Simulation summary

With GGA-PBE, we obtain for Ta₃Nb₃Fe₇ [R3m, No. 160] a calculated band gap of 0.00 eV.
With LDA, we obtain for a 2D sheet of GeBi₂S₂Te₂ [R3m, No. 160] (layer number N = 1) (remark: doubtful: the gap is so narrow that the bands may be crossed or inverted) a calculated band gap of 0.13 eV.
With revPBE+D3(BJ), we obtain for Si3C2Ge [I-4m2] a calculated band gap of 0.00 eV.
With r²SCAN, we obtain for Ga₃PAs₂ [Imm2, No. 44] a calculated band gap of 1.36 eV.
Calculations on a 2D sheet of SnPtS₂Se₂ [P2/m, No. 10] (layer number N = 1) with GLLB-SC yield a calculated band gap of 2.11 eV.
Calculations on Mo₄O₂Se₃Te₃ [Pm, No. 6] with GGA-PBE yield a calculated band gap of 0.00 eV.
Calculations on sederholmite (nickel selenide) with PW91 yield a calculated band gap of 0.00 eV.
Calculations on the (110) face of B2 cerium monotelluride (8.0 Å thick layer) with LDA yield a calculated band gap of 0.00 eV.
With r²SCAN, we obtain for FeSe [P63/mmc] a calculated band gap of 0.00 eV.
Calculations on ordered W₀.₅Mo₀.₅Se₂ [P6̄m2, No. 187] with r2SCAN+D3(BJ) yield a calculated band gap of 1.02 eV. As measured, W0.5Mo0.5Se2 (monolayer, P63/mmc) has an optical gap of 1.57 eV (monolayer, 300 K, photoluminescence).
Calculations on the (010) face of orthorhombic vanadium pentoxide [Pmmn, No. 59] (17.3 Å thick layer) with HSE yield a calculated band gap of 2.40 eV. When bulk V2O5 (Pmmn) is measured, the band gap is 2.2 eV (indirect).
With HSE, we obtain for a sheet of Sn2Pt2Se5S3 a calculated band gap of 1.56 eV.
With revTPSS, we obtain for the (001) surface of Pb3SSe2 [Immm] (12.8 Å film) a calculated band gap of 1.03 eV.
With LDA, we obtain for the (010) face of FeB-type YPt (9.0 Å thick layer) a calculated band gap of 0.00 eV.
Calculations on ordered W₀.₅Mo₀.₅O₃ [P4cc, No. 103] with GGA-PBEsol yield a calculated band gap of 0.81 eV.
With LDA, we obtain for the (100) face of orthorhombic cobalt monophosphide (12.5 Å thick layer) a calculated band gap of 0.00 eV.
With GGA-PBE, we obtain for the (112̄0) face of InGaPAs [R3m, No. 160] (10.3 Å thick layer) a calculated band gap of 0.94 eV.
With HSE06@PBE, we obtain for a 2D sheet of ordered In₀.₅Ga₀.₅S [R3m, No. 160] (layer number N = 1) a calculated band gap of 2.83 eV.
Calculations on Mn₂AuAl [Pmmm, No. 47] with WC yield a calculated band gap of 0.00 eV.
With HSE, we obtain for YScAl₂N₄ [Pmm2, No. 25] a calculated band gap of 1.83 eV.
Calculations on the (11-20) surface of Li2NbBiO6 [R-3] (10.4 Å film) with vdW-DF-cx yield a calculated band gap of 0.84 eV.
Calculations on ordered Sc₀.₅Al₀.₅N [P4/mmm, No. 123] with HSEsol yield a calculated band gap of 1.72 eV.
Calculations on Ge2As2O [Cmc21] with r²SCAN yield a calculated band gap of 0.95 eV.
With HSE06@PBE, we obtain for bismuth telluride (Bi₂Te₃) [R3̄m, No. 166] a calculated band gap of 0.53 eV. In experiments on it, the band gap is 0.15 eV (rhombohedral tetradymite, spectroscopy).